Computed values

| crystal | symmetry | system | functional | remark | result | expt. |
|---|---|---|---|---|---|---|
| MnCoAs | P4/nmm | - | DFT (LDA) | - | calculated band gap Eg 0.00 eV | - |
| PbF2 | Fm-3m | +3% biaxial strain in the (111) plane | DFT-PBEsol | without LO-TO splitting | highest Γ-point phonon frequency 248 1/cm | unstrained PbF2 (Fm-3m): highest zone-centre phonon 257 cm⁻¹ (300 K, Raman scattering) |
| ordered Ge₀.₆₂₅Si₀.₃₇₅ | P3m1, trigonal | -3.6% uniaxial strain along [0001] | Tersoff (force field) | without LO-TO splitting | highest Γ-point phonon frequency 511 1/cm | - |
| CaSrSn₂O₆ | Fm3̄m, cubic | - | MACE-MPA-0+D3(BJ) (machine-learned potential) | - | θD^el 546.7 K | - |
| FeZr2O5 | Cmcm | - | PBE+U | - | maximum atom-resolved spin moment 3.750 μB | - |
| AuAlAsI | R3m, rhombohedral | - | HSE06@PBE | - | calculated band gap Eg 1.67 eV | - |
| In₂AgSn | P4/mmm, tetragonal | - | PET-OMat-S (machine-learned potential) | - | volume 24.8 Å³ per atom | - |
| Pt₂Si₃C₃Sn₂ | R3m, rhombohedral | - | rev-vdW-DF2 | - | density 8.285 g cm⁻³; avg. NN distance rNN 2.051 Å; unit cell dimension a 3.226 Å; c lattice constant 49.90 Å; first-shell ⟨d⟩ at the Pt site 2.338 Å | - |
| ordered Si₀.₅Ge₀.₅ | Fm3̄m, cubic | - | DFT-PBEsol | - | calculated band gap Eg 0.00 eV | Si0.5Ge0.5 (alloy, amorphous): optical gap 1.43 eV (film, hydrogenated a-Si,Ge:H, about 50 at.% Ge, magnetron sputtered, Tauc plot) |
| cubic perovskite SrNbO3 | Pm-3m | - | DFT-PBE | - | DOS within ~0.2 eV of EF 0.247 states/eV per atom | - |
| Ba2ZrTiO6 | Amm2 | +3% biaxial strain in the (001) plane | GLLB-SC | doubtful | directionally averaged hole effective mass (harmonic mean) 1.640 m_e | - |
| zircon-type HfSiO₄ | - | - | DFT-PBE | without LO-TO splitting | highest Γ-point phonon frequency 988 1/cm | highest zone-centre phonon 1022 cm⁻¹ (powder, Raman spectroscopy) |
| RbAgI2 | P-3m1 | at 3 GPa | DFT-HSE06 | - | calculated minimum vertical band gap 3.717 eV | - |
| B-α CsSnI₃ | - | - | TPSS | - | calculated band gap Eg 0.58 eV | - |
| β-Ag₃VO₄ | - | - | DFT-PBEsol | - | calculated band gap Eg 0.35 eV | - |
| NbWMoC₃ | P6̄m2, hexagonal | P-6m2 order with 0% unlike pairs | DFT-r2SCAN | - | DOS within ~0.4 eV of EF 0.357 states/eV per atom | - |
| Co₃Ni₄Fe | P2/m, monoclinic | - | EAM (force field) | - | volume 11.1 Å³ per atom | - |
| ordered Mg₀.₅Zn₀.₅Se | P3m1, trigonal | P3m1 order with 12% unlike pairs | DFT (LDA) | doubtful: it includes the strain energy of another functional's geometry | formation energy per atom -0.92 eV atom⁻¹ | - |
| Sc4In3N7 | C2/m | +1% uniaxial strain along [010] | DFT-HSE06 | - | calculated minimum vertical band gap 2.856 eV | - |
| In₂AlAsSb₂ | P3m1, trigonal | +1% biaxial strain in the (0001) plane | r²SCAN+rVV10 | - | volume 31.1 Å³ per atom | - |
| YNi₂Si₂ | I4/mmm, tetragonal | - | DFT-PBEsol | - | formation energy per atom -0.93 eV atom⁻¹ | - |
| ordered Sn₀.₂Si₀.₈C | R3m, rhombohedral | +3.6% biaxial strain in the (11-20) plane | GFN1-xTB (tight binding) | - | calculated band gap Eg 1.55 eV | - |
| VSe₂ | - | isolated sheet | DFT-PBEsol | - | maximum atom-resolved spin moment 0.860 μB | - |
| W₃SeO₁₂ | Pmm2, orthorhombic | - | HSE06@PBE | - | calculated minimum vertical band gap 2.512 eV | - |
| hcp In | P63/mmc | - | DFT-r2SCAN | without LO-TO splitting | highest Γ-point phonon frequency 104 1/cm | - |
| TaNiSi | F-43m | - | MACE-MPA-0 (machine-learned potential) | - | bulk modulus K 233 GPa | - |
| Hf3ZrO8 | P-42m | - | HSE06@PBE | - | calculated band gap Eg 6.42 eV | - |
| Nb₄Mn₅Ni₃ | P6̄m2, hexagonal | - | DFT-PBE | - | volume 13.1 Å³ per atom | - |
| VAlO₃ | R32, rhombohedral | +1% uniaxial strain along [11-20] | DFT-PBEsol | - | DOS within ~0.2 eV of EF 0.493 states/eV per atom; spin polarisation in the vicinity of the Fermi level 99.99 %; maximum atom-resolved spin moment 1.458 μB; energy relative to the unstrained structure 0.786 meV atom⁻¹; σ (uniaxial, tension positive) 2.890 GPa | - |
| CuIn₄GaS₈ | F4̄3m, cubic | - | DFT (LDA) | - | formation energy per atom -0.70 eV atom⁻¹ | - |
| Zr₂PtNiSi₄ | Pm, monoclinic | +2% biaxial strain in the (001) plane | PET-OMat-S (machine-learned potential) | - | volume 15.6 Å³ per atom | - |
| Li₂Ba₂Mg₂O₅ | P3̄m1, trigonal | - | DFT-PBE | - | formation energy per atom -2.13 eV atom⁻¹ | - |